We ran r²SCAN+D3(BJ) on a nanosheet of GaIn3Se4 (space group Pm) (2L) (remark: doubtful) and found that its ionization energy is 5.76 eV. When the (110) facet of InSb (13.7 Å thick film) is calculated with DFT-r2SCAN, the ionization energy is 4.74 eV. Experimentally, it has an ionisation energy of 4.77 eV (single crystal, (110) face, photoelectric threshold). When the (11-20) surface of Ga3P2As (space group P3m1) (5.8 Å film) is calculated with DFT (LDA), the ionization energy is 5.41 eV. We ran DFT-PBEsol on the (100) surface of alpha-PbO2-type SnO2 (space group Pbcn) (9.5 Å film) and found that its ionization energy is 7.97 eV. When SnO2 (P42/mnm) is measured, the ionisation energy is 8.6 eV. We ran DFT (LDA) on a (10-10) film of GaAs (about 10 Å thick, with P for the outermost As) and found that its ionization energy is 5.37 eV. When the (10-10) facet of GaInS3 (space group R32) (3.7 Å thick film) is calculated with DFT-PBEsol, the ionization energy is 6.29 eV. We ran DFT-PBEsol on the (11-20) surface of MgZnO2 (space group R-3m) (7.5 Å film) and found that its ionization energy is 4.71 eV. We ran DFT (LDA) on a nanosheet of Ge2Sc2Se5 (space group P-3m1) (1L nanosheet) and found that its ionization energy is 6.17 eV. When a nanosheet of 2H-WTe2 (space group P6_3/mmc) (4L) is calculated with HSE06@PBE, the ionization energy is 4.67 eV. We ran DFT-PBE on the (001) facet of bronze-phase TiO2 (12.7 Å thick film) (remark: doubtful: the k-points may have missed a band edge, or a crossing of bands) and found that its ionization energy is 6.92 eV. In the lab, TiO2 (P42/mnm) shows an ionisation energy of 7.36 eV (single crystal, (001) face, photoelectron spectroscopy). We ran DFT (LDA) on a nanosheet of SnGeSb4Te8 (space group P2/m) (2L) and found that its ionization energy is 4.89 eV. We ran HSE06@PBE on a nanosheet of BiSbI6 (space group R3) (3L) and found that its ionization energy is 6.49 eV. We ran DFT-PBE on the (11-20) facet of SnGe4Si (space group P3m1) (film thickness: 4.1 Å, termination: H) and found that its ionization energy is 4.97 eV. We ran DFT-r2SCAN on the (11-20) facet of Al2O3 (space group R3m) (6.0 Å thick film) and found that its ionization energy is 6.92 eV. We ran DFT (LDA) on a nanosheet of As2Te3 (space group C2/m) (4L) and found that its ionization energy is 4.96 eV. We ran DFT-PBEsol on the (11-20) facet of GaInO3 (space group R3c) (10.5 Å thick film) and found that its ionization energy is 7.05 eV. When the (100) facet of Ga5NP3As (space group Imm2) (3.8 Å thick film) is calculated with optB88-vdW, the ionization energy is 5.20 eV. We ran DFT (LDA) on the (010) facet of SnS (space group Pnma) (8.0 Å thick film) and found that its ionization energy is 5.24 eV. In the lab, SnS (Pnma) shows an ionisation energy of 4.71 eV (single crystal, 300 K, XPS). When the (11-20) surface of In2GaAlO6 (space group R-3) (5.3 Å film) is calculated with DFT-PBEsol, the ionization energy is 6.38 eV. When the (11-20) surface of CdMgTe2 (space group P3m1) (4.6 Å film) is calculated with DFT-PBEsol, the ionization energy is 5.81 eV. When a nanosheet of CdI2-type GeI2 (4L) is calculated with DFT (LDA), the ionization energy is 6.13 eV. We ran DFT-HSE06 on a nanosheet of GeBiSbTe4 (space group R3m) (1L nanosheet) (remark: doubtful) and found that its ionization energy is 4.67 eV. When the (101) facet of Na4SSe (space group P4/mmm) (3.8 Å thick film) is calculated with DFT-r2SCAN, the ionization energy is 4.10 eV. When the (001) facet of TiGeO4 (space group I4_1/a) (10.2 Å thick film) is calculated with DFT-PBEsol, the ionization energy is 7.23 eV.